Calculated properties

Compound	Space group	System	experiment	Theory	Remark	Result
rhombohedral NaZn₄Bi₂	No. 166	constrained to the NaAg₄Bi₂ lattice	-	PBE	-	density of states N(E) averaged over approximately EF ± 0.2 eV 0.326 states/eV per atom
monoclinic NbVW₂	No. 10	uniaxial strain ∥ [010]: +2.4%	-	PBE	-	longest W–neighbour distance in the first coordination sphere 3.197 angstrom; ⟨ε⊥⟩ -0.830 %
rhombohedral ordered Ga₀.₅Al₀.₅Bi	No. 160	-	-	PBEsol	-	K0 43 GPa
tetragonal NbTe₄	No. 124	-	volume = 28.88 Å³/atom (diffraction)	PBEsol	-	mean atomic volume 28.6 Å3/atom
cubic Rb₂TeCl₆	No. 225	at 1 GPa	-	HSEsol	-	calculated minimum direct band gap 3.376 eV
monoclinic SnMoTe₄	No. 10	-	-	MS2	doubtful: it includes the strain energy of another functional's geometry	heat of formation -0.08 eV atom⁻¹
orthorhombic TaTiSi₂	No. 65	-3% equibiaxial strain in (001)	-	PBE	-	density of states N(E) averaged over approximately EF ± 0.2 eV 0.537 states/eV per atom; strain-induced change in total energy 17.66 meV/atom; average in-plane stress (tensile positive) -6.076 GPa
tetragonal Ba₂TiRuO₆	No. 123	-1% equibiaxial strain in (001)	-	PBE	doubtful	magnetic moment 0.04 Bohr magnetons per atom
GeSi2	C2/m	+3% biaxial strain in the (001) plane	-	PBEsol	-	average in-plane stress (tensile positive) 4.787 GPa
tetragonal ZrO₂	-	uniaxial strain ∥ [001]: +2.4%	-	RPBE	-	lowest zone-centre optic mode frequency (negative when imaginary) 50.39 cm^-1
HfO2	P42/nmc	-	HfO2 (monoclinic, P21/c): formation enthalpy = -3.9547 eV/atom (298 K)	PBE	-	heat of formation -3.57 eV atom⁻¹
wurtzite GaAs	P63mc	-	GaAs (F-43m): volume = 22.59 Å³/atom (diffraction)	PBE	-	mean atomic volume 23.7 Å3/atom
rutile GeO2	P42/mnm	-	volume = 9.26 Å³/atom (diffraction)	rigid-ion Morse (force field)	-	mean atomic volume 9.4 Å3/atom
cubic perovskite KTaO₃	-	-3.6% equibiaxial strain in (001)	unstrained KTaO3 (Pm-3m): volume = 12.69 Å³/atom (298 K, diffraction)	LDA	-	mean atomic volume 11.6 Å3/atom
PbGeCTe	-	2D form, biaxial in-plane strain ε = +1%	-	PBE	-	density of states N(E) averaged over approximately EF ± 0.2 eV 0.231 states/eV per atom; strain-induced change in total energy 3.199 meV/atom; mean normal membrane stress (tension positive) 2.150 N/m
zinc-blende BP	F-43m	-	band gap = 2.0 eV (zinc blende)	HSE06@PBE	-	calculated bandgap 1.97 eV
ordered In₀.₅Ga₀.₅S	-	2D form	-	PET-MAD-S 1.6 (machine-learned potential)	-	lowest zone-centre optic mode frequency (negative when imaginary) 53.67 cm^-1
tetragonal MnFeNi₆	No. 123	-	-	RPBE	-	magnetic moment 1.27 Bohr magnetons per atom
CoCu	C2/m	-	-	PET-OMat-S (machine-learned potential)	-	mean atomic volume 11.4 Å3/atom
monoclinic V₆O₁₃	No. 12	-	-	r2SCAN+rVV10	-	density of states N(E) averaged over approximately EF ± 0.4 eV 0.227 states/eV per atom; spin polarization P close to the Fermi level 97.48 %; maximum spin magnetic moment on a single atom 0.775 μB
rock salt ZnTe	No. 225	-	ZnTe (F-43m): shear modulus = 23.4 GPa, Young's modulus = 60 GPa (polycrystal, 298 K)	PBEsol	-	density of states N(E) averaged over approximately EF ± 0.2 eV 0.490 states/eV per atom; Fermi velocity averaged over the Fermi surface 6.712 10⁵ m/s; arithmetic mean of the Voigt and Reuss shear moduli 22.49 GPa; isotropic Young's modulus in the Voigt–Reuss–Hill (VRH) scheme 60.43 GPa; c11 109.2 GPa; c12 41.84 GPa
cubic Ba₃NBi	No. 221	-	-	r2SCAN	without LO-TO splitting	highest phonon wavenumber at q = 0 (without LO–TO splitting) 109 cm^-1
ScSb3Se3Te3	Cm	at 1 GPa	-	LDA	doubtful: the gap is so narrow that the bands may be inverted	orientationally averaged effective hole mass (harmonic average) 0.183 m_e
cubic Pb₄C₃Ge	No. 215	-	-	r2SCAN+rVV10	-	density of states N(E) averaged over approximately EF ± 0.2 eV 0.162 states/eV per atom
trigonal LaY₂LuO₆	No. 156	+4.5% [0001] uniaxial strain, lateral dimensions fixed	-	PBE	-	average nearest-neighbor distance ⟨dNN⟩ 2.320 angstrom; d_min(La–first shell) 2.299 angstrom; longest La–neighbour distance in the first coordination sphere 2.698 angstrom
L12 TaCo₃	No. 221	+1.5% equibiaxial strain in (110)	unstrained TaCo3 (Pm-3m): volume = 12.36 Å³/atom (diffraction)	EAM (force field)	-	mean atomic volume 12.5 Å3/atom
HfZr3O8	R-3m	-	-	PBE	-	mean atomic volume 11.1 Å3/atom
tetragonal LiScZn₄Ge₄	No. 99	constrained to the LiLaZn₄Ge₄ lattice	-	PBEsol	-	density of states N(E) averaged over approximately EF ± 0.2 eV 0.279 states/eV per atom
rhombohedral ScZnAlO₄	No. 160	(0001) in-plane biaxial strain of -3%, no out-of-plane cell relaxation	-	HSE06+D3(BJ)-ATM	-	calculated bandgap 5.33 eV
orthorhombic MgCd₂Se₃	No. 71	-	-	PBEsol	-	D_calc 6.183 g/cm^3; average nearest-neighbor distance ⟨dNN⟩ 2.771 angstrom; a-axis lattice constant 3.948 angstrom; b-axis length 5.581 angstrom; unit cell dimension c 11.85 angstrom; average distance from the Se site to its 6 nearest neighbors 2.792 angstrom
trigonal Se	No. 154	-	bulk modulus = 8.3 GPa (298 K)	LDA	-	K0 39 GPa
trigonal ordered Sc₀.₅Al₀.₅N	No. 156	constrained to the GaAlN₂ lattice	-	r2SCAN	-	calculated bandgap 3.18 eV